formula	symmetry	case	method	remark	result	lab value
orthorhombic GeSi3C4	No. 25	-	LAK	-	density of states within about 0.2 eV of the Fermi level 0.150 states/eV per atom	-
cubic KSrHfBiO6	No. 216	-	revPBE	-	computed band gap 1.4 eV	-
trigonal Ag2Al2SSe3	No. 156	-	PET-OMAD-S+D3(BJ) (machine-learned potential)	-	volume 22 Å³/atom	-
cubic SnSi7	No. 215	under biaxial strain of -1% in the (001) plane	GFN1-xTB (tight binding)	-	energy relative to the unstrained cell 1.737 meV/atom; mean in-plane stress, positive in tension -1.236 GPa	-
ZrTi3N4	Cmmm	-1.6% biaxial strain in the (001) plane	PET-MAD-S 1.6 (machine-learned potential)	-	energy relative to the unstrained cell 8.093 meV/atom; mean in-plane stress, positive in tension -8.020 GPa	-
trigonal Hf3Zr3Al6C10	No. 164	-3% [0001] uniaxial strain	PBEsol	-	density of states within about 0.4 eV of the Fermi level 0.094 states/eV per atom; energy relative to the unstrained cell 12.18 meV/atom; uniaxial stress, positive in tension -10.76 GPa	-
Fe4Co3Ni	Im-3m	+2% uniaxial strain along [111]	PBE	-	volume 12 Å³/atom	-
Cd4MnSe5	R3m	at 4 GPa	MACE-MPA-0 (machine-learned potential)	-	volume 27 Å³/atom	-
Cu3Au-type Pt3Zn	-	-	PBE	-	elastic constant C44 98.10 GPa; Poisson's ratio (Hill average) 0.348; longitudinal speed of sound in a polycrystal 4.189 km/s; transverse speed of sound in a polycrystal 2.023 km/s; elastic Debye temperature 273.2 K	-
alpha-PbF2	-	-	vdW-DF-C09	-	volume 16 Å³/atom	volume = 16.01 Å³/atom (diffraction)
rhombohedral Eu2GaAl3	No. 166	-2.25% biaxial strain in (0001), no Poisson relaxation	PBEsol	-	mean distance to the nearest neighbour 2.891 Å; shortest distance from Eu to its first shell of neighbours 3.193 Å; longest distance from Eu to its first shell of neighbours 3.500 Å	-
InBiSb4Se6Te3	-	2D sheet	PBE	doubtful	electron affinity 4.4 eV	-
cubic CeMg	No. 221	+0.8% [001] uniaxial strain	PW91	-	mean Fermi velocity 0.810 10⁵ m/s; energy relative to the unstrained cell 0.129 meV/atom; uniaxial stress, positive in tension 0.163 GPa	-
tetragonal SrTiO3	No. 99	-	rigid-ion Morse (force field)	doubtful	volume 12 Å³/atom	SrTiO3 (Pm-3m): volume = 11.85 Å³/atom (diffraction)
orthorhombic NbW4	No. 69	-	PBEsol	-	density of states within about 0.2 eV of the Fermi level 0.412 states/eV per atom; Drude plasma energy (mean over directions) 6.942 eV; resistivity times mean free path, ρλ (mean over directions) 9.113 10⁻¹⁶ Ω m²	-
LuInGa2O6	P-3m1	-3% biaxial strain in the (0001) plane, other dimensions held	MS2	-	computed smallest direct gap 2.069 eV	-
rhombohedral Hf4ZrN5	No. 166	-	PBE	-	computed band gap 0.0 eV	-
cubic double perovskite MgSr2TeO6	No. 225	-	PBE	-	volume 13 Å³/atom	-
cubic ZnMn2Te4	No. 227	under biaxial strain of +0.75% in the (111) plane	PBE	-	magnetic moment 1.1 μB/atom	-
rhombohedral BiGaO3	No. 161	under biaxial strain of -2.25% in the (0001) plane	PET-OMAD-S (machine-learned potential)	-	energy relative to the unstrained cell 13.51 meV/atom; mean in-plane stress, positive in tension -8.169 GPa	-
Al4B4Sb5As3	P3m1	-	PBE	-	lattice constant a 3.907 Å; lattice constant c 26.43 Å; density 4.681 g/cm³; mean distance to the nearest neighbour 2.347 Å	-
tetragonal perovskite BaTiO3	-	-	PBEsol	doubtful	hole mass (harmonic mean over directions) 1.158 m_e	-
tetragonal W2MnFe	No. 123	-	LDA	doubtful: it includes the strain energy of another functional's geometry	formation energy 0.2 eV/atom	-
trigonal GeSi3O8	No. 143	at p = 3 GPa	r2SCAN	-	volume 15 Å³/atom	-